{"compound": "TiIn", "space_group": "R-3m", "method": "DFT (LDA)", "calculated E_gap [eV]": 0.00}
{"compound": "WSSe", "space_group": "P-6m2", "system": "under biaxial strain of -2% in the (0001) plane", "lab value": "WSSe (P3m1): optical gap = 1.9 eV (film, 1 layer, 0 K, photoluminescence)", "method": "PBE0", "calculated E_gap [eV]": 2.13}
{"compound": "SiO₂", "space_group": "Ima2", "system": "under an applied pressure of 4 GPa", "lab value": "SiO2 (phase not stated) at ambient pressure: band gap = 9.0 eV (indirect)", "method": "DFT-PBEsol", "calculated E_gap [eV]": 5.80}
{"compound": "3R-MoSSe", "system": "under biaxial strain of -1% in the (0001) plane", "lab value": "MoSSe (P3m1): optical gap = 1.78 eV (film, 1 layer, 0 K, photoluminescence of the neutral exciton)", "method": "GFN1-xTB (tight binding)", "remark": "doubtful: it relaxed to a cell whose proportions differ from the given one's by over 8%", "calculated E_gap [eV]": 1.17}
{"compound": "LiNaO", "space_group": "P4/nmm", "system": "under biaxial strain of -0.8% in the (001) plane", "method": "PBE0@PBE", "calculated E_gap [eV]": 5.80}
{"compound": "Fe2Si", "space_group": "P63/mmc", "system": "on the lattice of Fe2Ge", "method": "DFT (LDA)", "calculated E_gap [eV]": 0.00}
{"compound": "CoMnVS₄", "space_group": "Imma", "method": "WC", "calculated E_gap [eV]": 0.00}
{"compound": "cubic HfO₂", "lab value": "HfO2 (phase not stated): band gap = 5.8 eV (approximate value)", "method": "DFT-HSE06", "calculated E_gap [eV]": 5.42}
{"compound": "K4AgAuSbAs", "space_group": "Cm", "method": "LAK", "calculated E_gap [eV]": 1.49}
{"compound": "SnSb₂O₆", "space_group": "R3", "system": "35% unlike-species pairs, R3 ordering", "method": "DFT-PBEsol", "calculated E_gap [eV]": 0.73}
{"compound": "GeSiO₄", "space_group": "Cmmm", "system": "under uniaxial strain of +1% in the [010] direction", "method": "DFT (LDA)", "calculated E_gap [eV]": 3.31}
{"compound": "NbMo₃Si₃Ge", "space_group": "Pm", "method": "DFT-PBEsol", "calculated E_gap [eV]": 0.00}
{"compound": "orthorhombic LaMnO₃", "system": "under biaxial strain of +1.6% in the (001) plane", "lab value": "unstrained LaMnO3 (orthorhombic perovskite, Pnma): optical gap = 1.1 eV", "method": "DFT-PBEsol", "calculated E_gap [eV]": 0.00}
{"compound": "VRe2Sn", "space_group": "Ama2", "method": "DFT-PBEsol", "calculated E_gap [eV]": 0.00}
{"compound": "WReSSe₃", "space_group": "P3m1", "method": "DFT-PBEsol", "calculated E_gap [eV]": 0.00}
{"compound": "Sn₂SeTe₃", "space_group": "P3m1", "method": "rev-vdW-DF2", "calculated E_gap [eV]": 0.00}
{"compound": "ZrSi₂O₆", "space_group": "C2", "system": "under uniaxial strain of +1.2% in the [010] direction", "method": "DFT-PBEsol", "calculated E_gap [eV]": 5.19}
{"compound": "W₂Mo₂S₃Se₅", "space_group": "P3m1", "system": "under biaxial strain of +1.6% in the (0001) plane, other dimensions fixed", "method": "HSE06@PBE", "calculated E_gap [eV]": 0.93}
{"compound": "TaVO5", "space_group": "I4mm", "system": "on the lattice of TaNbO5", "method": "DFT-r2SCAN", "calculated E_gap [eV]": 0.32}
{"compound": "Li4Au2GaPb", "space_group": "R3m", "method": "PBEsol+D3(BJ)", "calculated E_gap [eV]": 0.00}
{"compound": "LiBS2", "space_group": "P3m1", "system": "+2% uniaxial strain along [0001], other dimensions held", "method": "HSE06@PBE", "calculated E_gap [eV]": 1.68}
{"compound": "ThCdSe₃", "space_group": "Cmcm", "method": "DFT-HSE06", "calculated E_gap [eV]": 1.73}
{"compound": "rhombohedral KNbO₃", "method": "GW (G0W0@LDA)", "calculated E_gap [eV]": 3.80}
{"compound": "In₃Ga₂Al₃N₈", "space_group": "P3m1", "method": "HSE06@PBE", "calculated E_gap [eV]": 1.51}